* cubic LiScIn₂Cl₆ [Fm3̄m]: HSE06 hybrid DFT theoretical minimum direct energy gap 4.31 eV
* Y2MnCrO7 [Imma]: HSE06 hybrid DFT theoretical minimum direct energy gap 2.43 eV, crystal density 5.45 g/cc
* rhombohedral CuCd₂ScTe₄ [R3m]: HSE06 hybrid DFT theoretical minimum direct energy gap 1.37 eV
* SnGe8Si [Cm]: HSE06 hybrid DFT theoretical minimum direct energy gap 0.67 eV
* NaBeSbF6 [P21]: HSE06 hybrid DFT theoretical minimum direct energy gap 6.97 eV
* PdCl3 [Immm]: HSE06 hybrid DFT theoretical minimum direct energy gap 0.31 eV
* Pb2ZnTeO6 [C2/m]: HSE06 hybrid DFT theoretical minimum direct energy gap 3.50 eV
* KNiF5 [P21]: r2SCAN meta-GGA theoretical minimum direct energy gap 1.53 eV
* ferroelectric cesium dihydrogen phosphate: r2SCAN+rVV10 theoretical minimum direct energy gap 6.13 eV
* tetragonal CuZnSiB₃S₈ [P4̄]: HSE06 hybrid DFT theoretical minimum direct energy gap 3.54 eV
* Rb2KInF6 [I4/m]: HSE06 hybrid DFT theoretical minimum direct energy gap 7.71 eV, crystal density 3.79 g/cc, formation energy with respect to competing phases -6 meV/atom
* In2Po2Te [Imm2]: HSE06 hybrid DFT theoretical minimum direct energy gap 0.49 eV
* monoclinic HfTiN₂Cl₂ [P2₁/m]: HSE06 hybrid DFT theoretical minimum direct energy gap 2.07 eV
* MgO2H2(O2) [P21/c]: HSE06 hybrid DFT theoretical minimum direct energy gap 5.45 eV
* trigonal Ag₂ZrS₃ [P31m]: HSEsol theoretical minimum direct energy gap 2.17 eV, crystal density 5.33 g/cc, formation energy with respect to competing phases 21 meV/atom
* tetragonal Sr₃CrO₅ [I4/mcm]: DFT (PBE) theoretical minimum direct energy gap 0.92 eV
* monoclinic CsAgHg₂I₆ [P2₁]: r2SCAN+rVV10 theoretical minimum direct energy gap 1.64 eV
* orthorhombic La₂Se₂S [Pnma]: HSE06 hybrid DFT theoretical minimum direct energy gap 1.40 eV, crystal density 5.74 g/cc, formation energy with respect to competing phases 3 meV/atom
* monoclinic zinc disulfate (ZnS₂O₇) [C2]: HSE06 hybrid DFT theoretical minimum direct energy gap 6.94 eV, crystal density 2.50 g/cc, formation energy with respect to competing phases 38 meV/atom
* monoclinic KSbO₂ [C2/c]: HSE06 hybrid DFT theoretical minimum direct energy gap 3.06 eV, crystal density 4.10 g/cc, formation energy with respect to competing phases -34 meV/atom
* Cs2AgSb [Cmcm]: HSEsol theoretical minimum direct energy gap 1.40 eV, crystal density 4.85 g/cc
* triclinic thiodithiazyl dichloride (N₂S₃Cl₂) [P1]: HSE06 hybrid DFT theoretical minimum direct energy gap 2.23 eV
* kesterite copper zinc germanium sulfide: HSE06 hybrid DFT theoretical minimum direct energy gap 1.88 eV [observed: band gap = 2.25 eV (single crystal, spectroscopic ellipsometry at room temperature)]
* monoclinic Cd₂(CN₂)F₂ [P2/m]: DFT (PBEsol) theoretical minimum direct energy gap 1.91 eV
* rhombohedral Ga₂HfTe₄ [R3̄m]: HSE06 hybrid DFT theoretical minimum direct energy gap 1.29 eV
* KNaS [Pnma]: HSEsol theoretical minimum direct energy gap 3.61 eV, crystal density 2.14 g/cc, formation energy with respect to competing phases -23 meV/atom
* anti-Ruddlesden–Popper Ba₄As₂O [I4/mmm]: HSE06 hybrid DFT theoretical minimum direct energy gap 1.26 eV
* Li2MnVF6 [R3]: r2SCAN+U theoretical minimum direct energy gap 2.90 eV
* monoclinic CaBiF₇ [C2/c]: r2SCAN meta-GGA theoretical minimum direct energy gap 2.90 eV
* rhombohedral Ag₂BiSbS₄ [R3̄m]: HSE06 hybrid DFT theoretical minimum direct energy gap 1.21 eV
* La(CO3)(OH) [Imm2]: r2SCAN+rVV10 theoretical minimum direct energy gap 5.17 eV
* cubic Ra₂AcBiO₆ [Fm3̄m]: HSE06 hybrid DFT theoretical minimum direct energy gap 4.00 eV, crystal density 8.97 g/cc